Calculated properties

Measurements on GaAs (F-43m) find a band gap of 1.42 eV (cubic, direct).
Q: What does HSE06@PBE give for gallium monoarsenide?
A: The theoretical widest DOS gap near the Fermi level EF is 0.848 eV and the theoretical energy gap between occupied and unoccupied states is 0.848 eV.

Q: What does DFT-PBE give for BaHf₂O₆Sn in Pmm2, no. 25?
A: The theoretical widest DOS gap near the Fermi level EF is 3.222 eV and the theoretical energy gap between occupied and unoccupied states is 3.222 eV.

Task: estimate the DFT (LDA) result for GaIn₃S₂Se₂ in R3m, no. 160.
Answer: theoretical widest DOS gap near the Fermi level EF 0.364 eV and theoretical energy gap between occupied and unoccupied states 0.364 eV

Q: What does HSE03 give for neutral Vac_O (next to 1 Ge, 1 Si and 1 Sn) in GeO₈Si₂Sn in Cmm2, no. 35 (calculated in a cell of 24 atoms)?
A: The theoretical widest DOS gap near the Fermi level EF is 2.895 eV and the theoretical energy gap between occupied and unoccupied states is 2.895 eV.

Task: estimate the DFT-PBE result for neutral Vac_N (next to 1 Al, 1 In and 3 Mg) in AlInMgN₄Ti in P3m1, no. 156 (calculated in a cell of 32 atoms).
Answer: theoretical widest DOS gap near the Fermi level EF 0.862 eV and theoretical energy gap between occupied and unoccupied states 0.000 eV

Task: estimate the DFT-HSE06 result for Ga₂InN₃ in P6₃mc, no. 186.
Answer: theoretical widest DOS gap near the Fermi level EF 1.741 eV and theoretical energy gap between occupied and unoccupied states 1.741 eV

Task: estimate the DFT-HSE06 result for Fe_Ga (site 2 of 4) in AlGa₄InN₆ in P3m1, no. 156 (x_Fe = 8.33%).
Answer: theoretical widest DOS gap near the Fermi level EF 2.273 eV, theoretical energy gap between occupied and unoccupied states 2.273 eV, M_tot per cell 5 μB and maximum site-projected spin moment 4.029 μB

Experiment gives (In0.25Ga0.75)2O3 (alloy) a band gap of 4.55 eV (PLD film).
Task: estimate the DFT-PBE result for Ga₃InO₆ in R3, no. 146.
Answer: theoretical widest DOS gap near the Fermi level EF 2.168 eV and theoretical energy gap between occupied and unoccupied states 2.168 eV

In the lab, La2Ti2O7 (monoclinic perovskite, P21) shows a band gap of 3.8 eV.
Task: estimate the DFT-HSE06 result for La2Ti2O7 in Cmc21.
Answer: theoretical widest DOS gap near the Fermi level EF 4.439 eV and theoretical energy gap between occupied and unoccupied states 4.439 eV

When MgO2Zn (alloy, P63mc) is measured, the band gap is 4.5 eV (film).
Task: estimate the DFT-r2SCAN result for neutral Vac_O in MgO₂Zn in R3̄m, no. 166 (calculated in a cell of 28 atoms).
Answer: theoretical widest DOS gap near the Fermi level EF 2.996 eV and theoretical energy gap between occupied and unoccupied states 2.996 eV

When AlGa3N4 (alloy, P63mc) is measured, the band gap is 3.95 eV (film, 106 nm, 300 K, spectroscopic ellipsometry).
Q: What does HSE06@PBE give for AlGa₃N₄ in P3m1, no. 156?
A: The theoretical widest DOS gap near the Fermi level EF is 3.423 eV and the theoretical energy gap between occupied and unoccupied states is 3.423 eV.

Q: What does PBE0 give for a neutral Zn vacancy (4-fold site) in Ni3Zn2O8 in P63mc (26-atom cell)?
A: The theoretical widest DOS gap near the Fermi level EF is 1.638 eV, the theoretical energy gap between occupied and unoccupied states is 1.638 eV, the M_tot per cell is 2 μB and the maximum site-projected spin moment is 0.581 μB.

Task: estimate the DFT (LDA) result for neutral Vac_S (site 4 of 5) in Hf₃S₅Se₃Zr in Pm, no. 6 (calculated in a cell of 36 atoms).
Answer: theoretical widest DOS gap near the Fermi level EF 0.758 eV and theoretical energy gap between occupied and unoccupied states 0.000 eV

Experiment gives ZnS (cubic, F-43m) a band gap of 3.68 eV (298 K).
Q: What does DFT-PBEsol give for 18R-zinc(II) sulfide in R3m, no. 160?
A: The theoretical widest DOS gap near the Fermi level EF is 2.105 eV and the theoretical energy gap between occupied and unoccupied states is 2.105 eV.

Task: estimate the DFT-PBE result for Bi_Se (site 5 of 6) in MoS₂Se₆W₃ in Pm, no. 6 (on 1 of 12 sublattice sites) (remark: doubtful: the moment doesn't fit the electron count, so bands are partly filled on this k-mesh).
Answer: theoretical widest DOS gap near the Fermi level EF 0.403 eV and theoretical energy gap between occupied and unoccupied states 0.000 eV

Q: What does DFT-HSE06 give for C substituting for N in chalcopyrite BeSiN2 in I-42d (1 in 16)?
A: The theoretical widest DOS gap near the Fermi level EF is 2.024 eV, the theoretical energy gap between occupied and unoccupied states is 1.197 eV, the M_tot per cell is 1 μB and the maximum site-projected spin moment is 0.354 μB.